PBEsol gives two layers of pseudomorphic Pd on Mo(110) (remark: the added element's arrangement is assumed) an electron work function of 5.3 eV.
LDA on rescaled PBEsol geometries predicts that the (223) surface of Al (Fm-3m) (unreconstructed, vicinal to (111)) (remark: not checked against measurements) has an electron work function of 4.3 eV. Measurements on Al (Fm-3m) find a work function of 4.1 eV (metal in Al-SiO2-Si contact).
rev-vdW-DF2 gives Ru(0001), with a full layer of H in fcc hollows an electron work function of 5.2 eV.
r²SCAN+rVV10//rev-vdW-DF2 predicts that the (131) surface of ZrSi2 (Cmcm) (outer planes as cut: Zr/Si/Si/Zr at depths of 0.0/0.1/1.9/2.0 Å, axes: 3.7 × 14.8 × 3.7 Å) (remark: not checked against measurements) has an electron work function of 3.4 eV. Experiment gives ZrSi2 (Cmcm) a work function of 3.95 eV.
optB88-vdW//rev-vdW-DF2 gives the (102) facet of dinickel silicide (Ni2Si) (Pnma, #62) (outer planes as cut: Ni/Si/Si/Si at depths of 0.0/0.2/0.3/0.4 Å, axes: 5.0 × 3.7 × 7.0 Å) (remark: not checked against measurements) an electron work function of 4.9 eV. Experimentally, Ni2Si (Pnma) has a work function of 4.94 eV.
optB88-vdW//rev-vdW-DF2 gives the (201) facet of titanium monosilicide (TiSi) (Pnma, #62) (outer planes as cut: TiSi/Si/Si/TiSi at depths of 0.0/0.6/0.9/1.5 Å, axes: 6.5 × 3.6 × 5.0 Å) (remark: not checked against measurements) an electron work function of 4.2 eV.
rev-vdW-DF2 predicts that the (010) facet of nickel monosilicide (NiSi) (Pnma, #62) (axes: 5.2 × 3.4 × 5.6 Å) (remark: not checked against measurements) has an electron work function of 5.0 eV. Measurements on NiSi (Pnma) find a work function of 4.82 eV.
optB88-vdW//rev-vdW-DF2 predicts that the (110) facet of vanadium trialuminide (VAl3) (I4/mmm, #139) (outer planes as cut: AlV/Al2/AlV/Al2 at depths of 0.0/1.3/2.7/4.0 Å, axes: 3.8 × 3.8 × 8.3 Å) (remark: not checked against measurements) has an electron work function of 4.6 eV.
RPBE//rev-vdW-DF2 gives the (100) surface of RhSi (Pnma) (outer planes as cut: Rh2/Si/Si/Rh2 at depths of 0.0/1.0/1.8/2.8 Å, axes: 5.6 × 3.1 × 6.4 Å) (remark: not checked against measurements) an electron work function of 4.3 eV.
rev-vdW-DF2 gives bare tetragonal W2N(001), of the β-Mo2N type (remark: the surface is metastable, as it has a lower form) an electron work function of 4.2 eV.
RPBE//rev-vdW-DF2 gives the (011) surface of HfSi (Pnma) (outer planes as cut: Hf2/Si2/Si2/Hf2 at depths of 0.0/0.8/1.5/2.3 Å, axes: 6.9 × 3.8 × 5.2 Å) (remark: not checked against measurements) an electron work function of 3.2 eV.
PBEsol predicts that the (553) facet of cobalt disilicide (CoSi2) (fluorite structure, unreconstructed, terrace ending in a whole Si-Co-Si layer, vicinal to (111), lowest-energy edge termination in PBEsol at midway chemical potentials, whose least coordinated atom is Co with 6 neighbours, stoichiometric) (remark: not checked against measurements) has an electron work function of 5.0 eV.
r²SCAN+rVV10 gives Cu(110) under 1.5% of biaxial tension an electron work function of 4.5 eV.
optB88-vdW//rev-vdW-DF2 predicts that the (102) facet of Rh2Si (Pnma, #62) (outer planes as cut: Rh/Rh/Si/Si at depths of 0.0/0.5/0.7/0.9 Å, axes: 5.5 × 3.9 × 7.4 Å) (remark: not checked against measurements) has an electron work function of 5.0 eV.
optB88-vdW//rev-vdW-DF2 predicts that the (001) facet of iridium monosilicide (IrSi) (Pnma, #62) (outer planes as cut: Si/Ir/Ir/Si at depths of 0.0/0.9/1.4/2.3 Å, axes: 5.6 × 3.3 × 6.3 Å) (remark: not checked against measurements) has an electron work function of 5.0 eV. When IrSi (Pnma) is measured, the work function is 5.08 eV (photoemission in UHV).
RPBE//rev-vdW-DF2 predicts that the (20-21) facet of vanadium disilicide (VSi2) (P6222, #180) (outer planes as cut: VSi2/VSi2/Si/VSi at depths of 0.0/0.6/1.2/1.3 Å) (remark: not checked against measurements) has an electron work function of 4.2 eV. Experimentally, VSi2 (P6222) has a work function of 3.2 eV (298 K).
rev-vdW-DF2 predicts that the (211) surface of CuAl2 (I4/mcm) (outer planes as cut: Cu/Cu/Al/Al at depths of 0.0/1.2/1.4/1.7 Å, axes: 6.0 × 6.0 × 4.9 Å) (remark: not checked against measurements) has an electron work function of 4.3 eV.
optB88-vdW//rev-vdW-DF2 predicts that the (10-10) surface of Pd2Si (P-62m) (outer planes as cut: Pd/Si/Pd/Pd2Si at depths of 0.0/0.3/0.7/2.2 Å) (remark: not checked against measurements) has an electron work function of 5.0 eV. Measurements on Pd2Si (P-62m) find a work function of 5.1 eV.
RPBE//rev-vdW-DF2 predicts that the (210) facet of nickel monoaluminide (NiAl) (Pm-3m, #221) (outer planes as cut: Al/Ni/Al/Ni at depths of 0.0/0.6/1.3/1.9 Å) (remark: not checked against measurements) has an electron work function of 4.2 eV. As measured, NiAl (Pm-3m) has a work function of 4.8 eV (single crystal, (110) face).
RPBE gives a pseudomorphic niobium film two atomic layers thick on (110)-oriented tungsten (remark: the added element's arrangement is assumed) an electron work function of 4.5 eV.
r²SCAN+rVV10 on rescaled PBEsol geometries gives the (5 4 -3) surface of MoSi2 (C11b structure, unreconstructed, vicinal to (110)) (remark: not checked against measurements) an electron work function of 4.2 eV.
rev-vdW-DF2 predicts that the (310) surface of CuAl (C2/m) (outer planes as cut: Cu/Cu/Al/Al at depths of 0.0/0.3/0.6/0.7 Å, axes: 12.1 × 4.1 × 6.9 Å) (remark: not checked against measurements) has an electron work function of 4.6 eV.
PBEsol gives the (201) facet of titanium nitride (TiN) (Fm-3m, #225) (unreconstructed, vicinal to (100)) (remark: not checked against measurements) an electron work function of 3.0 eV. Experimentally, TiN (Fm-3m) has a work function of 3.74 eV.
RPBE on rescaled PBEsol geometries gives the (112) surface of NiSi2 (fluorite structure, unreconstructed, terrace ending in a whole Si-Ni-Si layer, vicinal to (111), second lowest-energy edge termination in PBEsol at midway chemical potentials, whose least coordinated atom is Si with 5 neighbours, with 1 more Si atom per period than the crystal and its terraces would have) (remark: not checked against measurements) an electron work function of 4.6 eV.
r²SCAN predicts that the (100) facet of IrAl (Pm-3m, #221) (17.9 Å slab, with a stepped cut in a cell of 4.23 × 4.23 Å) has an electron work function of 4.2 eV.
r²SCAN+rVV10//rev-vdW-DF2 gives the (10-10) facet of niobium disilicide (NbSi2) (P6422, #181) (outer planes as cut: Si/Si2/Nb/Si2 at depths of 0.0/0.7/1.3/2.0 Å) (remark: not checked against measurements) an electron work function of 4.8 eV. As measured, NbSi2 (P6222) has a work function of 4.34 eV.
PBEsol gives a coherently strained Co monolayer on Rh(111) (remark: the added element's arrangement is assumed) an electron work function of 4.9 eV.
r²SCAN on r²SCAN+rVV10 geometries gives bare Ag(111) an electron work function of 4.4 eV.
RPBE//rev-vdW-DF2 predicts that the (100) facet of ruthenium monosilicide (RuSi) (Pm-3m, #221) (outer planes as cut: Ru/Si/Ru/Si at depths of 0.0/1.5/2.9/4.4 Å) (remark: not checked against measurements) has an electron work function of 4.2 eV.
rev-vdW-DF2 predicts that the (210) surface of RuAl (Pm-3m) (outer planes as cut: Al/Ru/Al/Ru at depths of 0.0/0.7/1.3/2.0 Å) (remark: not checked against measurements) has an electron work function of 4.5 eV.
PBEsol gives the palladium (111) surface an electron work function of 5.4 eV.
PBEsol predicts that two layers of pseudomorphic Ru on Ir(111) (remark: the added element's arrangement is assumed) has an electron work function of 5.0 eV.